Cu2GeS3 (space group Imm2), +2.4% uniaxial strain along [001]; LDA; computed energy gap: 0.00 eV; vs measured: unstrained Cu2GeS3 (Cc): band gap 1.59 eV (exciton photoluminescence)